| crystal | symmetry | functional | remark | result | experimental value |
|---|---|---|---|---|---|
| ZnCo2O4 | Fd-3m | B3LYP | the highest of several | LO phonon frequency at Γ 720 cm-1 | - |
| Ni | - | revPBE+D3 | - | G (polycrystalline average) 114 GPa; aggregate Young's modulus 292 GPa; isotropic transverse contraction ratio 0.283; stiffness matrix element C11 316 GPa; stiffness matrix element C12 179 GPa; stiffness matrix element C13 179 GPa | shear modulus = 73 GPa (approximate, sample dependent), Young's modulus = 214 GPa (fcc), Poisson's ratio = 0.31 (polycrystal, 295 K), C11 = 248.1 GPa (single crystal, 300 K), C12 = 154.9 GPa (single crystal, 300 K) |
| InSb2Se4Br | C2/m | vdW-DF3-opt2 | - | cell volume per atom 27 Å3/atom | volume = 27.35 Å³/atom (293 K, diffraction) |
| half-Heusler LuPtBi | F4̄3m | vdW-DF2 | - | E_form -0.9 eV atom⁻¹ | - |
| NaH₃Se₂O₆ | P2₁/c | HSE06 hybrid DFT | - | lattice parameter along the a axis 5.848 Å; cell parameter along the b axis 5.098 Å; lattice parameter c 11.577 Å; interaxial angle β 117.68 ° | - |
| TlTiO(PO₄) | Pna2₁ | r²SCAN+D3 | D3 may have made this false | cell volume per atom 14 Å3/atom | volume = 13.72 Å³/atom (293 K, diffraction) |
| O'3-NaNiO₂ | C2/m | revPBE+D3 | - | m_spin(Ni) 0.71 Bohr magnetons | ordered moment = 1 μB (monoclinic Jahn-Teller distorted layered structure, powder, for Ni, neutron diffraction) |
| BaAg₂SnS₄ | I222 | r²SCAN+D3 | - | cell volume per atom 25 Å3/atom | volume = 24.78 Å³/atom (diffraction) |
| monoclinic ThC₂ | - | r2SCAN meta-GGA | - | lattice parameter along the a axis 6.732 Å; cell parameter along the b axis 4.255 Å; lattice parameter c 6.749 Å; interaxial angle β 103.49 ° | a = 6.691, b = 4.231, c = 6.744 Å (monoclinic C2/c, powder, on the paper's own axes) |
| TiFe | Pm3̄m | r²SCANh | - | lattice parameter along the a axis 3.048 Å | a = 2.976 Å |
| Ba₆SbB₃S₁₂ | P2₁/c | r²SCAN+rVV10 | - | E_form -1.7 eV atom⁻¹ | - |
| KSb₅S₈ | Pc | vdW-DF2 | - | lattice parameter along the a axis 8.758 Å; cell parameter along the b axis 20.377 Å; lattice parameter c 12.737 Å; interaxial angle β 132.27 ° | - |